First-principles data

Within PET-MAD-S 1.6 (machine-learned potential), YTeF (space group C2/m) is found to have a volume of 24 Å3/atom.

Within r2SCAN+D3(BJ), BaTiP2O8 (space group P-3m1) is found to have a volume of 14 Å3/atom.

CdSnGePAs (space group P1) was studied in DFT (r2SCAN), where its volume equals 24 Å3/atom.

CdIn4P4Se (space group R3m) was studied in DFT (PBEsol), where its volume equals 26 Å3/atom.

TaZrMn4 (space group F-43m) was studied in DFT (PBEsol), where its volume equals 13 Å3/atom.

Within PET-MAD-S 1.6 (machine-learned potential), Pb2CdSn2S5 (space group R-3m) is found to have a volume of 25 Å3/atom.

LaCo2Si2 (space group Fmmm) was studied in r2SCAN+rVV10, where its volume equals 16 Å3/atom. In experiments on LaCo2Si2 (I4/mmm), the volume is 16.27 Å³/atom (diffraction).

Within DFT (PBEsol), YSF (yttrium fluorosulfide) (space group Pnma) (-2% biaxial strain parallel to (001)) is found to have a volume of 19 Å3/atom. Experiment gives unstrained YSF (P63/mmc) a volume of 19.75 Å³/atom (diffraction).

Within DFT-LDA, CdHg3Se2Te2 (space group Cmm2) is found to have a volume of 30 Å3/atom.

fergusonite lutetium niobate (space group C2/c) (+1.6% [100] uniaxial strain) was studied in DFT (r2SCAN), where its volume equals 12 Å3/atom.

SiBr2Cl (space group C2/m) (at p = 2 GPa) was studied in BEEF-vdW, where its volume equals 30 Å3/atom.

Within DFT (PBEsol), Sr2PtZnN (space group P4/mmm) is found to have a volume of 22 Å3/atom.

Ag4SnBi (space group P4/mmm) was studied in DFT (PBEsol), where its volume equals 20 Å3/atom.

SnSiC (space group P-3m1) (+3% [1-100] uniaxial strain) was studied in SevenNet-0 (machine-learned potential), where its volume equals 20 Å3/atom.

Within r2SCAN+rVV10, Co2ZrGe2 (space group I4/mmm) (+0.8% biaxial strain parallel to (110)) is found to have a volume of 14 Å3/atom.

Within DFT (PBEsol), YPt2Zn (space group P4/mmm) is found to have a volume of 17 Å3/atom.

Within r2SCAN+rVV10, CsBeAs (space group P-6m2) is found to have a volume of 26 Å3/atom.

MgVO3 (space group Cmcm) (-3% [001] uniaxial strain) was studied in DFT (PBEsol), where its volume equals 14 Å3/atom. As measured, unstrained MgVO3 (Cmmm) has a volume of 13.88 Å³/atom (diffraction).

YZrCo3Al (space group R3m) was studied in hybrid DFT (HSE06), where its volume equals 15 Å3/atom.

B4AsN3 (space group P-43m) was studied in GFN1-xTB (tight binding), where its volume equals 8 Å3/atom.

Within DFT (r2SCAN), La2SbTe (space group R3m) is found to have a volume of 35 Å3/atom.

Sc4TiVNi6 (space group C2/m) (at p = 15 GPa) was studied in r2SCAN+rVV10, where its volume equals 13 Å3/atom.

Within WC, Cu2In (space group Cmcm) (at p = 2 GPa) is found to have a volume of 15 Å3/atom.

Within r2SCAN+rVV10, Cu2Sb-type manganese aluminum germanide (+1% biaxial strain parallel to (110)) is found to have a volume of 15 Å3/atom. Experimentally, unstrained MnAlGe (P4/nmm) has a volume of 15.15 Å³/atom (diffraction).

Within MEAM (force field), cubic titanium carbide is found to have a volume of 11 Å3/atom. Experimentally, TiC (Fm-3m) has a volume of 10.13 Å³/atom (diffraction).

Within DFT (PBEsol), K2Li2TiSe4 (space group C222) is found to have a volume of 26 Å3/atom.

Within DFT (r2SCAN), NbTiN (space group P31m) is found to have a volume of 13 Å3/atom.

Ag5Cu (space group Pmmm) was studied in vdW-DF-cx, where its volume equals 16 Å3/atom.

VTiSiC3 (space group P3m1) (at p = 6 GPa) was studied in DFT-LDA, where its volume equals 11 Å3/atom.

InAl2P2N (space group P3m1) was studied in DFT (PBEsol), where its volume equals 19 Å3/atom.

Within SevenNet-l3i5 (machine-learned potential), SrPt2Cu3 (space group P6/mmm) is found to have a volume of 18 Å3/atom.

BaMgTe2 (space group P4/mmm) was studied in PET-OMAD-S (machine-learned potential), where its volume equals 35 Å3/atom.